DFT results

Co2FeSi (space group Fm-3m) was studied in r2SCAN-L (remark: doubtful: it includes the strain energy of another functional's geometry), where its energy of formation equals -0.33 eV per atom. Experiment gives it a formation enthalpy of -154 kJ/mol (powder, 298 K, high-temperature direct synthesis calorimetry). AgTlS (space group P4/nmm) was studied in PBEsol, where its energy of formation equals -0.18 eV per atom. In experiments on AgTlS (phase not stated), the formation enthalpy is -72.9 kJ/mol (298 K, EMF). Within SevenNet-0 (machine-learned potential), Ir5WTa6 (space group Cmmm) is found to have an energy of formation of -0.49 eV per atom. AuMnS2 (space group P2/c) was studied in optPBE-vdW (remark: doubtful: it includes the strain energy of another functional's geometry), where its energy of formation equals -0.44 eV per atom.